Calculated properties

DFT-r2SCAN run on La2YAl3O9 in P4/mmm, (001) in-plane biaxial strain of +1.5%, no out-of-plane cell relaxation finished: mean NN distance = 2.041 Å, shortest bond length from Y to its first coordination sphere = 2.625 Å, distance from Y to its farthest first-shell neighbor = 2.693 Å
DFT (LDA) run on rock salt TaC finished: electronic DOS in a window of about ±0.2 eV centered on the Fermi energy = 0.310 states/eV per atom, Fermi velocity averaged over the Fermi surface = 9.647 10⁵ m/s
DFT-PBEsol run on WTiO4 in Pnc2, -0.8% strain applied along the [100] axis finished: electronic DOS in a window of about ±0.4 eV centered on the Fermi energy = 0.631 states/eV per atom, E_strained − E_unstrained = 0.600 meV atom⁻¹, longitudinal stress in uniaxial tension (+) or compression (−) = -2.084 GPa
DFT-PBE run on Ba2Ta2O7 in Imma, (010) plane strained biaxially by +0.75% finished: volume = 15.3 Å³/atom
r2SCAN+rVV10 run on Mo3VSe4Te4 in Cm, +1% strain applied along the [100] axis finished: lattice constant a = 27.91 Å, lattice parameter b = 3.432 Å, lattice parameter c = 5.954 Å, calculated density = 6.929 g/cm3, mean NN distance = 2.582 Å, shortest bond length from Se to its first coordination sphere = 2.493 Å
SevenNet-l3i5 (machine-learned potential) run on InNbO4 in Pban finished: volume = 12.1 Å³/atom [lab value: InNbO4 (P2/c): volume 11.96 Å³/atom (diffraction)]
PBE+D3(BJ) run on α-Ga4GeO8, 12 GPa finished: calculated band gap Eg = 2.73 eV
PET-OMat-S (machine-learned potential) run on FeCo9 in Amm2, uniaxially strained by -3% along [010], zero transverse strain finished: E_strained − E_unstrained = 8.497 meV atom⁻¹, longitudinal stress in uniaxial tension (+) or compression (−) = -8.155 GPa
DFT-PBEsol run on NaCuH2O2 in C2 finished: calculated band gap Eg = 1.95 eV
MACE-MPA-0 (machine-learned potential) run on Sr2AlNbO6 in P4/mmm (remark: without LO-TO splitting) finished: highest Γ-point phonon frequency = 695 1/cm
DFT-PBE run on PbSnSTe in P4/mmm (remark: without LO-TO splitting) finished: highest Γ-point phonon frequency = 99 1/cm
r2SCAN+D4 run on In2GaAsSb2 in P3m1 (remark: doubtful) finished: elastic stiffness constant C44 = 24.86 GPa, Poisson's ratio from the Hill-averaged bulk and shear moduli = 0.291, empirically predicted hardness HV = 3.808 GPa, longitudinal sound speed in the polycrystalline material = 3.906 km/s, S-wave velocity of the polycrystalline material = 2.121 km/s, Debye characteristic temperature from elastic data = 225.5 K
DFT-PBE run on KAlSTe in Pmm2 finished: electronic DOS in a window of about ±0.2 eV centered on the Fermi energy = 0.037 states/eV per atom
DFT-PBE run on KOsCa2O6 in Fm-3m finished: volume = 15.3 Å³/atom
DFT-PBE run on Gd2MnAlO6 in R-3, 16 GPa (remark: doubtful) finished: electronic DOS in a window of about ±0.2 eV centered on the Fermi energy = 0.532 states/eV per atom, spin polarisation near the Fermi level = 28.30 %
DFT-r2SCAN run on Ga2NbSbO8 in Cm, keeping the Al2NbSbO8 lattice finished: electron band mass = 0.49 m0